BiSb5Se3Te6 (space group Cm), sheet, 1 layer | r²SCAN+rVV10 | electron affinity (EA): 4.3 eV
GaAl2Sb3 (space group Imm2), (010) surface, 6.5 Å film | r²SCAN | electron affinity (EA): 4.7 eV
CdZnSe2 (space group Cm), (010) surface, 6.2 Å film | PBEsol | electron affinity (EA): 3.9 eV
ZrP2 (space group Pnma), (010) surface, 5.3 Å film | PBE | electron affinity (EA): 4.1 eV
MoSTe (space group P-3m1), atomically thin sheet, number of layers: 5 | optB86b-vdW (remark: doubtful) | electron affinity (EA): 3.7 eV
InI (indium(I) iodide), (001) thin film, thickness ≈ 12 Å, Tl substituted for the outermost In | HSEsol | electron affinity (EA): 3.4 eV
Zn2SeTe(11-20) (space group P3m1), 4.2 Å thick | HSE06@PBE | electron affinity (EA): 2.8 eV
MgCdSSe(11-20) (space group R3m), 6.2 Å thick | HSE06 | electron affinity (EA): 3.4 eV
t-zirconia(100), 16.3 Å thick | r²SCAN | electron affinity (EA): 1.9 eV; vs observed: ZrO2 (phase not stated): electron affinity = 2.5 eV
GeP (germanium phosphide), Si_P (site 1 of 3) in a sheet, 1 of 18 replaced | PBE+D3 (remark: doubtful) | electron affinity (EA): 5.2 eV
GeSi5(010) (space group Imm2), 17.4 Å slab, dangling bonds saturated with H | PBE+D2 | electron affinity (EA): 3.7 eV
cubic boron arsenide(110), 11.9 Å thick | r²SCAN | electron affinity (EA): 4.9 eV
In3Ga2P4As (space group Imm2), (010) surface, 4.1 Å film | r²SCAN | electron affinity (EA): 3.6 eV
MgHgZnTe3(11-20) (space group P3m1), 11.2 Å thick | PBE+D3 | electron affinity (EA): 3.9 eV
CdHgTe2(11-20) (space group R3m), 6.9 Å thick | PBEsol | electron affinity (EA): 4.0 eV
LiH (lithium hydride) (space group Fm-3m), (001)-oriented surface, 22.1 Å thick | rSCAN | electron affinity (EA): 1.6 eV
NaSbTe2 (space group R-3m), (11-20) surface, 10.9 Å film | PBEsol | electron affinity (EA): 4.0 eV
Pb2ZrTiO6 (PZT 50/50) (space group Amm2), (010)-oriented surface, 4.0 Å thick | PBE | electron affinity (EA): 3.4 eV
SnPtS2Se2 (space group Pm), atomically thin sheet, 1 monolayer | rev-vdW-DF2 (remark: doubtful) | electron affinity (EA): 4.8 eV
HfNF(110) (space group F-43m), 12.7 Å thick | PBEsol | electron affinity (EA): 1.8 eV
AlIn2Ga3As6(10-10) (space group P31m), 6.1 Å thick | RPBE | electron affinity (EA): 4.1 eV
wolframite indium tantalate(001) (space group P2/c), 10.4 Å thick | LDA | electron affinity (EA): 4.4 eV
3R-tungsten disulfide (space group R3m), atomically thin sheet, 1 monolayer | PBE | electron affinity (EA): 3.7 eV
zinc-blende ZnS(110), 5.7 Å thick | rev-vdW-DF2 | electron affinity (EA): 3.8 eV; vs observed: electron affinity = 3.8 eV ((110) face, photoemission ionisation energy minus band gap)
Pb2SSe(110) (space group P4/mmm), 6.0 Å thick | LDA | electron affinity (EA): 3.4 eV
antifluorite potassium sulfide(111), 17.2 Å thick | LDA | electron affinity (EA): 0.7 eV
Al3NPAs (space group P3m1), (11-20) surface, 5.5 Å film | PBEsol | electron affinity (EA): 4.7 eV
CsCl (cesium chloride), (001) thin film, thickness ≈ 11 Å, Rb substituted for the outermost Cs | PBE | electron affinity (EA): 1.5 eV
SnGeHf2O6, Zr_Hf in a sheet, 1 of 6 replaced | LAK (remark: doubtful) | electron affinity (EA): 2.7 eV
ScGaO3(11-20) (space group R3c), 10.3 Å thick | PBEsol | electron affinity (EA): 3.8 eV
MoSeTe (space group P-3m1), atomically thin sheet, number of layers: 4 | PBE+D2 | electron affinity (EA): 3.7 eV
RbPb2AsBr2 (space group P-6m2), (11-20) surface, 8.6 Å film | r²SCAN | electron affinity (EA): 3.2 eV